{"compound": "BiSbO4", "space_group": "I4_1/a, No. 88", "method": "LDA", "volume [Å³/atom]": 13.1, "observed": "BiSbO4 (C2/c): volume = 12.86 Å³/atom (293 K, diffraction)"}
{"compound": "Au3Pd2", "space_group": "Immm, No. 71", "method": "MVS", "density of states within about 0.2 eV of the Fermi level [states/eV per atom]": 0.288}
{"compound": "Mg2Hg2SeTe3", "space_group": "P3m1, No. 156", "method": "PBEsol", "shear modulus (Hill average) [GPa]": 11.74, "Young's modulus (Hill average) [GPa]": 32.10, "elastic constant C11 [GPa]": 57.11, "elastic constant C12 [GPa]": 34.57, "elastic constant C13 [GPa]": 28.09, "elastic constant C33 [GPa]": 65.53}
{"compound": "cubic ZnSe", "system": "+0.5% uniaxial strain along [110]", "method": "PET-OMat-S (machine-learned potential)", "energy relative to the unstrained cell [meV/atom]": 0.129, "uniaxial stress, positive in tension [GPa]": 0.364}
{"compound": "ZrV2CN2", "space_group": "Imm2, No. 44", "method": "PET-OMat-S (machine-learned potential)", "bulk modulus [GPa]": 251}
{"compound": "HfMoSi2C4", "space_group": "P3m1, No. 156", "method": "MS-PBEl", "theoretical band gap [eV]": 0.00}
{"compound": "chalcopyrite CdSiP2", "system": "-0.5% biaxial strain in the (001) plane", "method": "r2SCAN", "lattice constant a [Å]": 5.665, "lattice constant c [Å]": 10.53, "density [g/cm³]": 3.978, "mean distance to the nearest neighbour [Å]": 2.329, "shortest distance from Cd to its first shell of neighbours [Å]": 2.562, "longest distance from Cd to its first shell of neighbours [Å]": 2.562, "observed": "unstrained CdSiP2 (I-42d): a = 5.68, c = 10.44 Å; unstrained CdSiP2 (chalcopyrite, I-42d): density = 4 g/cm³"}
{"compound": "CdZn2S2Se", "space_group": "C222, No. 21", "system": "+1% biaxial strain in the (001) plane", "method": "TASK", "theoretical smallest direct gap [eV]": 2.264}
{"compound": "RbHgScF6", "space_group": "P312", "method": "LDA", "theoretical band gap [eV]": 3.17}
{"compound": "In2Al2PSb2As", "space_group": "C2", "method": "PBEsol", "electron effective mass [m_e]": 0.07}
{"compound": "Mg2Cd3SSe4", "space_group": "R3m", "system": "-1.5% biaxial strain in the (0001) plane", "method": "r2SCAN", "lowest optical phonon at the zone centre (negative if imaginary) [cm⁻¹]": 25.13, "mean electronic relative permittivity": 5.335, "long-wavelength refractive index (mean over directions)": 2.310}
{"compound": "CdCoSnSe4", "space_group": "I-4", "method": "PBEsol", "remark": "not the ground state", "formation energy [eV/atom]": -0.25}
{"compound": "layered hexagonal MgMoN2", "system": "+2.25% shear strain between [0001] and [11-20]", "method": "r2SCAN", "theoretical band gap [eV]": 0.84}
{"compound": "Li2MgZnAs2", "space_group": "P-4m2, No. 115", "method": "PBEsol", "volume [Å³/atom]": 18.2}
{"compound": "Ge6S2SeTe3", "space_group": "C2/m, No. 12", "method": "HISS+SOC", "theoretical band gap [eV]": 0.56}
{"compound": "PtAg", "space_group": "P-3m1, No. 164", "system": "on the lattice of AuAg", "method": "r2SCAN", "density of states within about 0.2 eV of the Fermi level [states/eV per atom]": 0.743, "mean Fermi velocity [10⁵ m/s]": 4.916, "Drude plasma energy (mean over directions) [eV]": 6.126, "Drude plasma energy (in the basal plane) [eV]": 6.671, "Drude plasma energy (along c) [eV]": 4.858, "resistivity times mean free path, ρλ (mean over directions) [10⁻¹⁶ Ω m²]": 9.040}
{"compound": "Mg2ZrTiO6", "space_group": "C2/m, No. 12", "method": "r2SCAN", "hole mass (harmonic mean over directions) [m_e]": 1.123}
{"compound": "LaTaAs2", "space_group": "R-3m, No. 166", "method": "PBEsol", "lowest optical phonon at the zone centre (negative if imaginary) [cm⁻¹]": 96.50}
{"compound": "FrRb3TeSe", "space_group": "I2_12_12_1, No. 24", "method": "PBEsol", "formation energy [eV/atom]": -0.99}
{"compound": "InGeS3", "space_group": "P-31m, No. 162", "method": "r²SCAN+D3(BJ)", "formation energy [eV/atom]": -0.64}
{"compound": "InGa4As5", "space_group": "I-4m2", "method": "GFN1-xTB (tight binding)", "volume [Å³/atom]": 24.3}
{"compound": "rock salt LaO", "space_group": "Fm-3m, No. 225", "method": "PBEsol", "volume [Å³/atom]": 16.5}
{"compound": "Ti2HfBi", "space_group": "P4/mmm, No. 123", "method": "PET-OMat-S (machine-learned potential)", "elastic constant C44 [GPa]": 60.26, "Poisson's ratio (Hill average)": 0.307}
{"compound": "B2NP", "space_group": "R3m, No. 160", "method": "PBEsol", "shear modulus (Hill average) [GPa]": 189.2, "Young's modulus (Hill average) [GPa]": 442.3, "elastic constant C11 [GPa]": 447.1, "elastic constant C12 [GPa]": 96.21, "elastic constant C13 [GPa]": 78.59, "elastic constant C33 [GPa]": 617.4}